TaCoF6 (Fm-3m) by r²SCAN+U => net magnetization 0.00 μB per atom
Al2Mg2Ca (I4/mmm) by DFT (r2SCAN) => net magnetization 0.00 μB per atom
BaBe2N2 (I4/mmm) by r²SCAN+rVV10 => formation enthalpy -1.13 eV/atom
CdHgB4O8 (P-4) by DFT (r2SCAN) => formation enthalpy -2.04 eV/atom
Pb2S4O10 (C2) by DFT-PBE => calculated energy band gap 3.52 eV
Bi2Mg3 (Pn-3m), without spin polarization by r²SCAN+rVV10 => ρ_calc 5.33 g cm⁻³, cohesive energy per atom 2.29 eV/atom; vs experiment: Bi2Mg3 (P-3m1): density 5.945 g/cm³ (298 K)
YPb2SbO6 (C2/c) by DFT (r2SCAN) => formation enthalpy -2.07 eV/atom
MgRb2Si4 (F-43m) by DFT (r2SCAN) => ρ_calc 2.47 g cm⁻³, energy above the convex hull of competing phases 40 meV per atom, cohesive energy per atom 3.20 eV/atom
K3CoO4 (Pmmm) by r²SCAN+U => volume 20.1 Å3/atom
CrCs3O4F (I4/mcm) by DFT (r2SCAN) => O2 release energy 6.31 eV per molecule, mass loss as O2 in the first decomposition step 2.5 %
Tl3Cr4O12 (R3) by the learned potential PET-OMATPES, at its own relaxed structure and not DFT's => mean atomic volume of the MLFF-optimized structure 16.36 Å3/atom, ML-potential energy of formation for structures optimised with the same potential -1.705 eV/atom, ΔE_MLIP vs. competing phases (all phases MLIP-relaxed) 53 meV per atom
LaNbO4 (I41/a) by hybrid DFT (HSE06) => calculated Eg (direct) 5.93 eV, ρ_calc 5.80 g cm⁻³, energy above the convex hull of competing phases -84 meV per atom; vs experiment: LaNbO4 (monoclinic fergusonite, C2/c): band gap 4.35 eV (powder, UV-vis diffuse reflectance); LaNbO4 (monoclinic, C2/c): density 5.906 g/cm³ (powder, X-ray density, XRD unit cell)
Y3C4S (P4/mmm) by DFT (r2SCAN) => formation enthalpy -0.75 eV/atom
Au4TlI5 (P-421m) by r²SCAN+rVV10 => ρ_calc 8.16 g cm⁻³, energy above the convex hull of competing phases 34 meV per atom, cohesive energy per atom 2.63 eV/atom
half-Heusler RuVSb by DFT (r2SCAN) => ρ_calc 8.39 g cm⁻³, energy above the convex hull of competing phases 14 meV per atom, cohesive energy per atom 4.82 eV/atom
MgBe4CN2 (R-3m) by DFT (r2SCAN) => net magnetization 0.00 μB per atom
ThK2I6 (P-31m) by vdW-DF-cx => net magnetization 0.00 μB per atom
SrClF (I41md) by DFT (r2SCAN) => volume 20.8 Å3/atom; vs experiment: SrClF (P4/nmm): volume 19.74 Å³/atom (diffraction)
K2MoCl6 (Fm-3m) by DFT-PBE => volume 28.2 Å3/atom; vs experiment: volume 26.55 Å³/atom (diffraction)
Au3BiI6 (P-31m) by hybrid DFT (HSE06) => calculated energy band gap 1.67 eV
RuTa5B4 (Pmm2) by DFT-PBE => formation enthalpy -0.70 eV/atom
ReVCl6 (R3) by r²SCAN+U => net magnetization 0.00 μB per atom
U2Ca3O9 (C2/c) by r²SCAN+rVV10 => volume 15.0 Å3/atom
PbO (Ibam) by hybrid DFT (HSE06) => calculated energy band gap 2.97 eV; vs experiment: PbO (P4/nmm): band gap 1.94 eV (300 K, optical absorption)